Simulation summary

Compound	Space group	Case	Theory	Remark	Result	experimental value
CH₃-precovered Ru(0001) (6.9 CH₃ per nm²) with adsorbed H₂	-	1.02 nm² cell	rev-vdW-DF2	this method missed its lab check on clean surfaces; it may split as it lands	change in adsorption energy from the clean surface (positive if weaker) 0.12 eV	-
*AlHF → *AlH + *F on RuAl(100) (Al-terminated)	-	-	RPBE//rev-vdW-DF2	this method puts whole depositions too far uphill	reaction energy (each species adsorbed separately) 0.13 eV	-
low-density amorphous InGaZnO₄ (5.24 g/cm³)	-	O atom (bonded to 2 In and 2 Zn at 1.92 to 2.21 Å), defect-free, quenched sample 2	r2SCAN with semicore states	such values missed their lab check; a learned potential made the glass	quadrupole coupling C_Q of ¹⁷O -1.85 MHz	-
a-Ta₂O₅ with a surface OH coverage of 4.7 per nm²	-	reaction O-[C3H9Si]* + MoCl5 → O-MoCl4* + [C3H9Si]Cl at a full inhibitor layer of (dimethylamino)trimethylsilane (bound by SiMe3(NMe2) + H* → SiC3H9* + C2H7N; 3.9 per nm²), less one molecule per cell,, 1.27 nm² cell	rev-vdW-DF2//r2SCAN+rVV10	not checked against measurements; one patch of a glass that a learned potential made; the slab has a lower form	transition-state energy (relative to the separated reactants) 1.99 eV; activation barrier (from the adsorbed state) 2.43 eV; reaction energy (from the separated reactants to the adsorbed products) 0.36 eV; reaction energy (from the separated reactants to the separated products) -0.24 eV	-
SrSn	Cmcm	axes c < a < b	PBEsol	-	lattice constant a 5.004 Å; lattice constant b 12.004 Å; lattice constant c 4.477 Å	a = 5.064, b = 12.04, c = 4.494 Å (diffraction, on the paper's own axes)
indium zinc oxide (amorphous, 1 In per 3 Zn)	-	Zn atom (bonded to 4 O; 2.64 Å from the defect) at interstitial H (charge -1; as H on metal; nearest metals Zn at 1.6 Å, Zn at 1.7 Å, Zn at 2.6 Å, Zn at 2.6 Å and Zn at 2.8 Å)	r2SCAN	not checked against measurements; a learned potential made the glass; usually not the lowest form at this charge; includes a lasting rearrangement of the glass; without the cell's charged background, about 0.2 eV higher per unit of positive charge; with the core hole its sign may differ	initial-state Zn 1s binding-energy shift (relative to its element's mean in the defect-free film) 0.14 eV; initial-state Zn 1s binding-energy shift (relative to the same atom without the defect) 0.05 eV	-
otherwise H-covered Si(110)	-	reaction GeCl2(g) → GeCl2* (addition to dangling bonds; the Ge atom bridges the two sites) at two bonded surface atoms (bare Si and bare Si), 1.25 nm² cell	RPBE//r2SCAN+rVV10	not checked against measurements	reaction energy (from the separated reactants to the product) -0.60 eV	-
a-SiO₂ with a surface OH coverage of 4.1 per nm²	-	reaction O-H* + Hf(MeCp)2Me(OMe) → O-Hf(MeCp)2(OMe)* + CH4 (Hf(MeCp)2Me(OMe) = methoxo(methyl)bis(methylcyclopentadienyl)hafnium), 1.45 nm² cell	ωB97M-V//r2SCAN+rVV10	r2SCAN+rVV10 missed its lab check on barriers; a lower path may exist; one patch of a glass that a learned potential made; the reference surface relaxed to a lower form; the slab has a lower form	activation barrier (from the adsorbed state) 1.00 eV; transition-state energy (relative to the separated reactants) -0.61 eV	-
pristine GaAs(110)	-	O atom (bonded to H and C; donating an H bond to O) of intact adsorbed acetylacetone (enol), coverage 0.74 per nm²	r2SCAN ΔSCF on r2SCAN+rVV10 geometries	its lab check passed, but had no case like this; less sure, as electrons probably drifted into a level that the hole pulls down	core-level O 1s binding energy (from the vacuum level of the adsorbate-free surface, calibrated to one measured line) 538.73 eV	-
hexagonal hafnium diboride	-	r2SCAN structure	r2SCAN	-	ballistic conductance per area (across the (0001) plane) 0.322 ×10¹⁵ S/m²; ballistic conductance per area (across the (10-10) plane) 0.348 ×10¹⁵ S/m²; ballistic conductance per area (across the (11-20) plane) 0.349 ×10¹⁵ S/m²; ballistic conductance per area (across the (10-11) plane) 0.346 ×10¹⁵ S/m²	-
interstitial H2O (molecular or as 2 OH) in a-In-Ga-Zn-O with In:Ga:Zn = 1:1:4	-	mean over sites beside voids, Fermi level at the conduction band minimum, against water vapour	r2SCAN	a learned potential made the glass; not checked against measurements, and a related check on crystals missed; without dispersion	formation energy (charge 0, as two hydroxyls) -1.31 eV; formation energy (charge 0, as a whole molecule) -0.68 eV	-
aqueous GeHF₂-SiH₃ + HF₂⁻ reaction (Ge–Si cleavage, SiGe cluster model)	-	3 further explicit waters, etchant at 1 mol/L, associative path	r2SCAN-D4/SMD//B3LYP-D4	this method missed its lab check	Gibbs energy of the reactant complex relative to the separated reactants (25 °C) 21.9 kJ/mol; Gibbs energy of the first intermediate relative to the separated reactants (adduct, 25 °C) 2.3 kJ/mol; Gibbs energy of the second transition state relative to the separated reactants (Ge-F forms and 2 H transfers, 25 °C) 60.1 kJ/mol; Gibbs energy of the second intermediate relative to the separated reactants (adduct, 25 °C) 44.6 kJ/mol; Gibbs energy of the third transition state relative to the separated reactants (Ge-Si breaks and H transfer, 25 °C) 129.7 kJ/mol; Gibbs energy of the product complex relative to the separated reactants (25 °C) -22.8 kJ/mol	-
gaseous iPrCp	-	name: isopropylcyclopentadienyl radical	CCSD(T)//ωB97X-D3(BJ)	not checked against measurements	vertical ionization energy 8.03 eV; adiabatic ionization energy (the cation is rearranged) 7.12 eV; vertical electron affinity 1.55 eV; anion vertical detachment energy 1.95 eV	-
La–Gd co-doped polar o-phase HfO₂ (Pca2_1) with La on 3.12% and Gd on 3.12% of cation sites, compensated by vacancies on 1.56% of O sites	-	stress-free, one quasi-random Hf30LaGdO63 cell	r2SCAN+rVV10	not checked against measurements	lattice constant a 5.254 Å; lattice constant b 5.036 Å; lattice constant c 5.080 Å	-
an isolated pair of neutral Mn and Y atoms	-	lowest electronic state found, relative to the separate atoms	scalar-relativistic LDA	not checked against measurements	interaction energy (0.25 Å apart) 9999.0 eV; interaction energy (0.3 Å apart) 6638.4 eV; interaction energy (0.35 Å apart) 4411.2 eV; interaction energy (0.4 Å apart) 3043.4 eV; interaction energy (0.45 Å apart) 2182.2 eV; interaction energy (0.5 Å apart) 1598.5 eV	-
gaseous Ni(O2CH)	-	name: (formato)nickel	binary-encounter-Bethe (BEB) theory on Hartree-Fock orbitals with an ωB97M-V threshold	not checked against measurements; Hartree-Fock's electronic state may differ from DFT's	total electron-impact ionization cross section at 70 eV 7.42 Å²; total electron-impact ionization cross section at 100 eV 7.85 Å²; total electron-impact ionization cross section at 200 eV 7.25 Å²; total electron-impact ionization cross section at 500 eV 4.94 Å²; total electron-impact ionization cross section at 1000 eV 3.21 Å²	-